scheelite-type SrMoO4 (I41/a): theory against experiment

Density. In the lab it is 4.662 g/cm³ (scheelite). Calculations give 4.73 g/cm³ with vdW-DF-cx, 4.67 g/cm³ with rev-vdW-DF2, 4.71 g/cm³ with derived from the RPA on the volume (on r2SCAN's orbitals), 4.71 g/cm³ with r2SCANh, 4.69 g/cm³ with DFT (r2SCAN), 4.518 g/cm³ with DFT (PBE), 4.755 g/cm³ with DFT (PBEsol), 4.69 g/cm³ with r2SCAN+U, 4.65 g/cm³ with hybrid DFT (HSE06) and 4.77 g/cm³ with r2SCAN+rVV10.

C33. Experiment gives 104.2 GPa (tetragonal) and 104 GPa (tetragonal, single crystal, 298 K). Calculations give 100.1 GPa with PET-OMAD-S (machine-learned potential), 93.11 GPa with PET-OMat-S (machine-learned potential), 114.2 GPa with DFT-LDA, 108.5 GPa with DFT (r2SCAN) and 104.4 GPa with DFT (PBEsol).

C11. In the lab it is 119 GPa (ultrasound velocities). Calculations give 106.1 GPa with PET-OMat-S (machine-learned potential), 115.9 GPa with PET-OMAD-S (machine-learned potential), 123.3 GPa with DFT (r2SCAN), 137.6 GPa with DFT-LDA and 120.2 GPa with DFT (PBEsol).